NiSi in Pmmn by DFT-PBE (remark: without LO-TO splitting) -> highest optical phonon frequency at Γ 400 cm-1; vs lab value: NiSi (Pnma): highest zone-centre phonon = 398 cm⁻¹ (film, Raman scattering at room temperature)
SnCd3O4 in P3m1 by LAK (remark: doubtful: it includes the strain energy of another functional's geometry) -> formation energy per atom -1.28 eV/atom
SnTiPb2O6 in P4mm by rVV10 -> conduction-band effective mass 0.47 mₑ
BiCuNF in R3m by rev-vdW-DF2 -> formation energy per atom -0.23 eV/atom
SnS2, sheet, +4% biaxial strain in its plane by HSEsol -> calculated minimum direct energy gap 2.600 eV
NbFeMg2O6 in P21/m by PBE+U -> V/N 10.7 Å³/atom
PtZrS4 in P2/m by PET-OMAD-S+D3(BJ) (machine-learned potential) -> lowest ω_opt(Γ) (< 0 if imaginary) -94.59 cm-1
In5P2As2Sb in I-4m2 by PET-OMAD-S+D3(BJ) (machine-learned potential) (remark: without LO-TO splitting) -> highest optical phonon frequency at Γ 314 cm-1
VWO4 in Cmmm, spins alternating (001) planes by DFT-r2SCAN -> density of states N(E) averaged over approximately EF ± 0.4 eV 0.365 states/eV per atom, maximum site-projected spin moment 1.389 μ_B
Ga6N5P in P3m1 by GFN1-xTB (tight binding) -> V/N 14.7 Å³/atom
ordered Ge0.6Si0.4 in R-3m, +1.2% biaxial strain in the (0001) plane by DFT-PBEsol -> calculated minimum direct energy gap 0.404 eV
SnNaS2 in Imma by SevenNet-l3i5 (machine-learned potential) -> shear sound speed (polycrystalline) 2.497 km/s, Debye temperature ΘD from the average sound velocity 293.4 K
Pb4S2SeTe in Pm, +1.5% biaxial strain in the (100) plane by rev-vdW-DF2 -> strain energy per atom 2.309 meV/atom, average of the two in-plane principal stresses (tension taken as positive) 0.815 GPa
Ni2PClBr2, nanosheet, +1.5% uniaxial strain in its plane, at right angles to a shortest lattice vector by RPBE (remark: doubtful) -> electron work function 5.69 eV
ZrGeHf2O8 in P3, at 8 GPa by HSE06@PBE -> calculated minimum direct energy gap 6.056 eV
B2AsSb in P-4m2, -2% biaxial strain in the (001) plane by GW (G0W0 from PBE) -> calculated Eg 1.04 eV
SnPtS4, sheet, +1% biaxial strain in its plane by TPSS -> calculated Eg 1.42 eV
phenacite-type Ge3N4, +3% biaxial strain in the (0001) plane by DFT-r2SCAN -> V/N 12.9 Å³/atom
LaB2 in P6/mmm, +3% biaxial strain in the (11-20) plane, other dimensions held by DFT-PBE -> calculated Eg 0.00 eV
GeSi2O6 in C2 by DFT-PBEsol -> conduction-band effective mass 0.52 mₑ
berlinite AlPO4, +2% biaxial strain in the (0001) plane by DFT-PBE -> strain energy per atom 1.843 meV/atom, average of the two in-plane principal stresses (tension taken as positive) 1.236 GPa
GeSb2Te4, nanosheet by DFT (LDA) -> calculated minimum direct energy gap 0.540 eV
GaAs in P63/mmc by MACE-MPA-0 (machine-learned potential) -> shear modulus (VRH average) 24.06 GPa, aggregate Young's modulus Y (VRH) 64.84 GPa, ΔE relative to the WZ phase 322.8 meV/atom; vs lab value: GaAs (F-43m): shear modulus = 46.6 GPa, Young's modulus = 119 GPa (single crystal)
hcp Cu by DFT-PBEsol -> bulk modulus 164 GPa; vs lab value: Cu (fcc, Fm-3m): bulk modulus = 142 GPa
Ti2ZrHf2N5 in I4/mmm, +0.75% biaxial strain in the (001) plane by DFT-PBEsol -> density of states N(E) averaged over approximately EF ± 0.2 eV 0.404 states/eV per atom, strain energy per atom 2.397 meV/atom, average of the two in-plane principal stresses (tension taken as positive) 4.870 GPa
ZnSiN2 in P3m1 by PET-OMat-S (machine-learned potential) -> V/N 10.8 Å³/atom
Ti2CaPbO6 in R3m by PET-MAD-S 1.6 (machine-learned potential) -> V/N 12.0 Å³/atom
rutile SnO2 in P42/mnm by r2SCAN+D3(BJ)-ATM -> calculated Eg 1.82 eV; vs lab value: band gap = 3.62 eV (300 K)
MnHgTe2 in P-4m2 by MACE-MPA-0 (machine-learned potential) (remark: not the ground state; without LO-TO splitting) -> highest optical phonon frequency at Γ 169 cm-1
CdCuGe2O6 in R3 by DFT (LDA) -> magnetic moment 0.10 μB per atom
In2Ga2SSe3, sheet, -0.75% biaxial strain in its plane by RPBE (remark: doubtful) -> hole effective mass (harmonic mean over directions) 2.596 mₑ
SeMoO6, nanosheet by DFT-PBEsol (remark: doubtful) -> electron work function 8.59 eV